Simulation summary

We ran DFT (r2SCAN) on a Fe substitutional on Ru in CuRuO₄ (Pnc2, No. 30) (1 in 4) and found that its largest spin moment on one atom is 2.414 μB. We ran hybrid DFT (HSE06) on the (100) surface of VBiO3 (Pnma) (5.6 Å film) and found that its largest spin moment on one atom is 1.423 μB. When a neutral Al vacancy (site 7 of 7) in InAl7P5As3 (Cm) (32-atom cell) is calculated with DFT (PBEsol) (remark: doubtful: the cell, or its vacuum, may be too small for this result), the largest spin moment on one atom is 0.182 μB. We ran HISS on the ZnVSrF₆(112̄0) surface (P312, No. 149) (5.4 Å film) and found that its largest spin moment on one atom is 2.364 μB. When the orthorhombic InGdO₃(001) surface (8.3 Å film) is calculated with PBEsol+SOC, the largest spin moment on one atom is 6.742 μB and the largest orbital moment on one atom, in size is 0.019 μB. We ran DFT (PBEsol) on the IrMnTiGe(110) surface (F4̄3m, No. 216) (4.2 Å film) (remark: doubtful) and found that its largest spin moment on one atom is 2.361 μB. We ran LDA+U on MnPdO4 (C2/m) (remark: not the ground state) and found that its largest spin moment on one atom is 3.090 μB. When a neutral H interstitial in ScGe2TaO8 (I-4m2) (24-atom cell) is calculated with HLE17 (remark: doubtful: differences from other cells or methods may come from unequal k-meshes, smearings or other settings), the largest spin moment on one atom is 0.773 μB. When the Al₅Co₆Nb(010) surface (Cmmm, No. 65) (6.1 Å film) is calculated with DFT (r2SCAN) (remark: doubtful), the largest spin moment on one atom is 0.960 μB. When MoKPO₅Cl (P4/nmm, No. 129) is calculated with DFT-LDA, the largest spin moment on one atom is 0.785 μB. In experiments on MoKPO5Cl (C2/m), the ordered moment is 0.54 μB (for Mo, 1.5 K, neutron powder diffraction). When MnOF₂ (P2₁/c, No. 14) is calculated with hybrid DFT (HSE06), the largest spin moment on one atom is 4.109 μB. When a Zr substitutional on Cu in 3R-GaCuO₂ (7.69% Zr) is calculated with M06 (remark: doubtful: differences from other cells or methods may come from unequal k-meshes, smearings or other settings), the largest spin moment on one atom is 1.182 μB. We ran DFT (PBEsol) on the NiBa₂N₂(001) surface (I4/mmm, No. 139) (12.6 Å film) and found that its largest spin moment on one atom is 0.935 μB. We ran DFT (r2SCAN) on an isolated sheet of VCl₃ (R3̄, No. 148) (1 layer) and found that its largest spin moment on one atom is 1.861 μB. We ran hybrid DFT (HSE06) on CoP₂O₇ (C2, No. 5) and found that its largest spin moment on one atom is 3.374 μB. When a vanadium substitutional on Pd in pyrite-type PdN₂ (Pa3̄, No. 205) (1 in 16) is calculated with AM05+U, the largest spin moment on one atom is 2.566 μB. We ran PBEsol+SOC on VRb₂F₂Br₄ (I4/mmm, No. 139) and found that its largest spin moment on one atom is 0.958 μB and its largest orbital moment on one atom, in size is 0.049 μB. When Pd₃U₃Sb₄ (I4̄3d, No. 220) is calculated with DFT (r2SCAN), the largest spin moment on one atom is 2.059 μB. We ran hybrid DFT (HSE06) on NiMnSeS₃ (Cm, No. 8) and found that its largest spin moment on one atom is 3.318 μB. When the CoAuS₂(101̄0) surface (R3̄m, No. 166) (4.8 Å film) is calculated with DFT (r2SCAN), the largest spin moment on one atom is 1.714 μB. We ran PBEsol+SOC on ZnCoHfSc (P4mm, No. 99) (remark: doubtful) and found that its largest spin moment on one atom is 0.351 μB. When CoRb₅TeO₂ (P4/mmm, No. 123) is calculated with DFT (r2SCAN), the largest spin moment on one atom is 1.765 μB. We ran rVV10 on the (001) surface of Np2Se5 (P42/nmc) (5.2 Å film) (remark: doubtful: the k-mesh, or the interpolation on it, may be too coarse) and found that its largest spin moment on one atom is 3.437 μB. When Al₃Np (Pm3̄m, No. 221) is calculated with DFT (r2SCAN), the largest spin moment on one atom is 3.526 μB. Experiment gives it an ordered moment of 1.2 μB (AuCu3 type, for Np, neutron diffraction or Mössbauer). We ran r2SCAN+rVV10 on a neutral H interstitial defect in MoMg₃O₆ (R3̄, No. 148) (40-atom cell) (remark: doubtful: differences from other cells or methods may come from unequal k-meshes, smearings or other settings) and found that its largest spin moment on one atom is 0.542 μB. We ran WC on the (110) surface of CuV2O6 (P-1) (6.4 Å film) and found that its largest spin moment on one atom is 0.551 μB. When GdBiO3 (Cm) is calculated with hybrid DFT (HSE06), the largest spin moment on one atom is 6.842 μB. When the SnMnTl₂Cl₆(112̄0) surface (R3̄, No. 148) (3.7 Å film) is calculated with PBEsol+SOC (remark: not the ground state), the largest spin moment on one atom is 4.370 μB and the largest orbital moment on one atom, in size is 0.006 μB. We ran hybrid DFT (HSE06) on AmCl₃ (P6₃/m, No. 176) and found that its largest spin moment on one atom is 5.777 μB. We ran revTPSS on CrMgP₂O₇ (C2, No. 5) and found that its largest spin moment on one atom is 3.695 μB. When CoNaF₃ (Cmcm, No. 63) is calculated with DFT (r2SCAN), the largest spin moment on one atom is 2.685 μB. In the lab, CoNaF3 (Pnma) shows an ordered moment of 2.89 μB (for Co, 4 K, powder neutron diffraction). We ran hybrid DFT (HSE06) on CoNa₃O₂ (P4₂/mnm, No. 136) and found that its largest spin moment on one atom is 1.869 μB.